Calculations on Zr6Fe7Zn16 (space group Fm-3m) with DFT (PBE) yield a mean atomic volume of 15 Å³/atom.
Calculations on the hafnium tin nitride HfSn₅N₈ (space group I-4) with PET-OMat-S (machine-learned potential) yield a bulk modulus B of 100 GPa.
With DFT (PBE), we obtain for K₄Li₂AsP (space group Amm2) (-1.5% biaxial strain in the (001) plane) a lattice constant a of 5.848 Å, a b lattice parameter of 9.878 Å, a lattice parameter c of 8.096 Å, a ρ_calc of 1.961 g cm⁻³, a ⟨d_NN⟩ of 2.876 Å and a minimum first-shell distance around Li of 2.397 Å.
With DFT (PBE), we obtain for CsSc3Au2Te6 (space group C2/m) (+1.5% uniaxial strain along [010]) a calculated band gap E_g of 0.0 eV.
With r2SCAN meta-GGA, we obtain for NaCl-type hafnium(IV) carbide (+3% biaxial strain in the (110) plane, other dimensions held) a density of electronic states g(E) within roughly 0.2 eV on either side of the Fermi level of 0.120 states/eV per atom, an E_strained − E_unstrained of 40.16 meV per atom and a half-trace of the in-plane stress tensor (compression negative) of 16.58 GPa.
Calculations on the scandium gallium nitride Sc₅GaN₆ (space group C2/m) with DFT (PBEsol) yield a ΔH_f of -1.7 eV per atom.
Calculations on Ni2In-type Rb2S (space group P63/mmc) with DFT (PBE) (remark: doubtful: it includes the strain energy of another functional's geometry) yield a total-energy difference E − E_Fm-3m of 90.80 meV per atom.
Calculations on magnesium tin nitride (space group P3m1) (on the lattice of MgGeN2) with MACE-MPA-0 (machine-learned potential) yield a second-order elastic constant C44 of 34.93 GPa, a Poisson's ratio (Voigt–Reuss–Hill average) of 0.414, a polycrystalline P-wave velocity of 7.335 km s⁻¹, a speed of sound (shear waves, polycrystal) of 2.808 km s⁻¹ and a θ_D from elastic constants of 408.5 K.
Experimentally, ZnTe (F-43m) has a volume of 28.22 Å³/atom (diffraction). Calculations on zinc telluride (space group F-43m) with DFT (PBEsol) yield a mean atomic volume of 28 Å³/atom.
With r2SCAN meta-GGA, we obtain for Hf₃CN₂ (space group C2/m) (C2/m order with 39% unlike pairs) a mean atomic volume of 12 Å³/atom.
With DFT-LDA, we obtain for SnPtS4 (space group P2/m) a hole effective mass m_h* harmonically averaged over directions of 0.445 m_0.
Measurements on La2NiO4 (phase not stated) find an ordered moment of 1.68 μB (for Ni, neutron diffraction). Calculations on La2NiO4 (space group I4/mmm) with DFT (PBE) yield a density of electronic states g(E) within roughly 0.2 eV on either side of the Fermi level of 0.292 states/eV per atom, a spin polarisation in the vicinity of the Fermi level of -38.84 % and a largest local spin magnetic moment μ_spin of 0.651 μ_B.
With r2SCAN+rVV10, we obtain for barium iron tantalate (space group Fm-3m) a largest local spin magnetic moment μ_spin of 4.132 μ_B.
Calculations on Mo₂HfCN₂ (space group P3m1) with PET-OMAD-S (machine-learned potential) yield an arithmetic mean of the Voigt and Reuss shear moduli of 98.75 GPa, a VRH-averaged elastic modulus E of 267.2 GPa, a second-order elastic constant C11 of 460.5 GPa, a second-order elastic constant C12 of 187.4 GPa, a second-order elastic constant C13 of 256.9 GPa and a second-order elastic constant C33 of 398.4 GPa.
Experimentally, unstrained SiC (4H, P63mc) has a hole mass of 1 m_e (density-of-states). With DFT (PBEsol), we obtain for 39R-SiC (space group R3m) (+2.25% uniaxial strain along [0001]) a hole effective mass m_h* harmonically averaged over directions of 0.706 m_0, an E_strained − E_unstrained of 8.443 meV per atom and a longitudinal stress in uniaxial tension (+) or compression (−) of 11.54 GPa.
With HSE06@PBE, we obtain for KInP₂S₇ (space group C2) a calculated lowest direct bandgap of 3.140 eV.